Computed values

- defect chalcopyrite Ga2S4Zn, Cl_S center, site fraction 1/20: PBE0+D4 computed widest gap near the Fermi level 2.154 eV, computed gap between filled and empty levels 1.603 eV, net spin moment of the cell 1 μB, largest spin moment on one atom 0.218 μB
- AgSbSeTe [P3m1, No. 156], I_Se center, -2% biaxial strain in the (0001) plane, 1/9 doping: PBE computed widest gap near the Fermi level 0.293 eV, computed gap between filled and empty levels 0.000 eV
- K2NbO6Ta [Amm2, No. 38]: HSE06@PBE computed widest gap near the Fermi level 3.688 eV, computed gap between filled and empty levels 3.688 eV; vs measured: KTa0.5Nb0.5O3 (alloy): band gap 3.6 eV
- ClCrO, Va_O^{0} center in a sheet, 24-atom supercell: vdW-DF-C09 computed widest gap near the Fermi level 0.539 eV, computed gap between filled and empty levels 0.539 eV
- zinc-blende NSc, Va_Sc^{0} center, 32-atom supercell: PBEsol computed widest gap near the Fermi level 1.722 eV, computed gap between filled and empty levels 0.424 eV; vs measured: undoped NSc (Fm-3m): band gap 0.9 eV
- AlGa4InP6 [P3m1, No. 156], Ti_Ga center (site 1 of 4), site fraction 1/12: r²SCAN computed widest gap near the Fermi level 0.524 eV, computed gap between filled and empty levels 0.000 eV
- 2H-MoSSe, biaxially strained by +1.5% in the (0001) plane: PBE0@PBE computed widest gap near the Fermi level 1.785 eV, computed gap between filled and empty levels 1.785 eV; vs measured: MoSSe (P3m1): optical gap 1.78 eV (film, 1 layer, 0 K, photoluminescence of the neutral exciton)
- CrCuO2 [C2/m, No. 12]: HSE03 computed widest gap near the Fermi level 2.992 eV, computed gap between filled and empty levels 2.992 eV, largest spin moment on one atom 2.843 μB; vs measured: CrCuO2 (R-3m): ordered moment 2.8 μB (single crystal, for Cr, 5 K, neutron diffraction); CrCuO2 (R-3m): band gap 3.2 eV
- AlN [Fm-3m, No. 225], Sr_Al center, site fraction 1/27: PBEsol computed widest gap near the Fermi level 4.357 eV, computed gap between filled and empty levels 0.000 eV; vs measured: undoped AlN (P63mc): band gap 6.1 eV (direct)
- Ga2AlN3 [Cm], neutral Ga vacancy (site 1 of 4), 24-atom cell: PBEsol computed widest gap near the Fermi level 1.549 eV, computed gap between filled and empty levels 0.000 eV; vs measured: Ga2AlN3 (alloy, P63mc): band gap 4.09 eV (film, photoluminescence peak)
- KLi2NaSe2 [P4mm, No. 99], P_Se center (site 1 of 2), 12.5% P doping, +1% biaxial strain in the (001) plane: PBE computed widest gap near the Fermi level 1.536 eV, computed gap between filled and empty levels 0.000 eV
- As3Ga4Sb [P-43m, No. 215]: HSE06 computed widest gap near the Fermi level 0.705 eV, computed gap between filled and empty levels 0.705 eV; vs measured: GaAs0.75Sb0.25 (alloy, F-43m): band gap 1.08 eV (film, 300 K, photoemission)